First-principles data

Task: estimate the SevenNet-0 (machine-learned potential) result for rhombohedral silver tantalate (R-3c, No. 167) ([1-100] axis strained uniaxially by +1.5%).
Answer: volume per atom 12.6 Å^3/atom
In the lab, unstrained AgTaO3 (R3c) shows a volume of 12.10 Å³/atom (diffraction).

Task: estimate the DFT-PBEsol result for rhombohedral BeCdSSe (R3m, No. 160).
Answer: volume per atom 20.6 Å^3/atom

Q: What does PET-OMat-S (machine-learned potential) give for trigonal ordered Mg₀.₂₅Zn₀.₇₅S (P3m1, No. 156) (under biaxial strain of -1.5% in the (0001) plane)?
A: The volume per atom is 20.5 Å^3/atom.

Q: What does PET-OMat-S (machine-learned potential) give for orthorhombic Nb₂HfPb₃O₉ (Cmmm, No. 65)?
A: The volume per atom is 14.1 Å^3/atom.

Task: estimate the SevenNet-l3i5 (machine-learned potential) result for CuPt-ordered InAs₀.₅Sb₀.₅.
Answer: volume per atom 33.1 Å^3/atom

Q: What does GFN1-xTB (tight binding) give for RuCoNi2Si8 (Cmmm) (at 4 GPa)?
A: The volume per atom is 14.4 Å^3/atom.

Q: What does DFT (r2SCAN) give for hexagonal Mg₃Sr (P6₃/mmc, No. 194) (under biaxial strain of +0.75% in the (0001) plane)?
A: The volume per atom is 30.4 Å^3/atom.

Task: estimate the DFT-PBEsol result for body-centered cubic gold.
Answer: volume per atom 17.1 Å^3/atom
Measurements on Au (Fm-3m) find a volume of 16.96 Å³/atom (diffraction).

Q: What does r²SCAN+D3(BJ) give for trigonal SiSSe (P3m1, No. 156)?
A: The volume per atom is 19.8 Å^3/atom.

Task: estimate the PET-OMAD-S (machine-learned potential) result for θ-alumina.
Answer: volume per atom 9.4 Å^3/atom
When it is measured, the volume is 9.37 Å³/atom (diffraction).

Q: What does DFT (LDA) give for kagome iron monostannide (remark: not the ground state)?
A: The volume per atom is 16.8 Å^3/atom.
Experiment gives it a volume of 18.15 Å³/atom (diffraction).

Task: estimate the DFT-PBEsol result for HfZr2TiO8 (P2/m).
Answer: volume per atom 10.4 Å^3/atom

Task: estimate the PBE+D3(BJ) result for trigonal ordered HgGaS₀.₅Se₁.₅ (P3m1, No. 156).
Answer: volume per atom 23.9 Å^3/atom

Q: What does DFT-PBEsol give for beta-tin telluride?
A: The volume per atom is 31.0 Å^3/atom.
When it is measured, the volume is 31.45 Å³/atom (diffraction).

Task: estimate the DFT (LDA) result for monoclinic Cd₆MgO₇ (C2/m, No. 12).
Answer: volume per atom 12.1 Å^3/atom

Task: estimate the DFT-PBEsol result for Ga3PAs2 (Cm) (Cm order with 44% unlike pairs).
Answer: volume per atom 21.8 Å^3/atom

Task: estimate the vdW-DF-C09 result for HfTiNbN3 (Imm2).
Answer: volume per atom 10.6 Å^3/atom

Q: What does PET-OMAD-S (machine-learned potential) give for tetragonal ordered AlP₀.₂₅Sb₀.₂₅As₀.₅ (I-4, No. 82)?
A: The volume per atom is 23.6 Å^3/atom.

Task: estimate the DFT (r2SCAN) result for tetragonal HgAu₂SiTe₄ (I-42m, No. 121).
Answer: volume per atom 30.9 Å^3/atom

Task: estimate the rev-vdW-DF2 result for monoclinic ordered Sn₀.₂₅Ge₀.₇₅Se (Pm, No. 6).
Answer: volume per atom 24.5 Å^3/atom

Q: What does rev-vdW-DF2 give for rhombohedral PbSiSb₂ (R3m, No. 160) (4 GPa)?
A: The volume per atom is 28.0 Å^3/atom.

Q: What does DFT (LDA) give for cubic iron (Im-3m, No. 229) (opposite spins on successive (001) layers)?
A: The volume per atom is 9.8 Å^3/atom.
Measurements on Fe (Im-3m) find a volume of 11.84 Å³/atom (diffraction).

Task: estimate the GFN1-xTB (tight binding) result for CuAu-type Ga₀.₅In₀.₅P (1.5 GPa).
Answer: volume per atom 23.6 Å^3/atom

Task: estimate the PBE+U result for trigonal Fe₂CaSi₂O₈ (P-3c1, No. 165).
Answer: volume per atom 14.1 Å^3/atom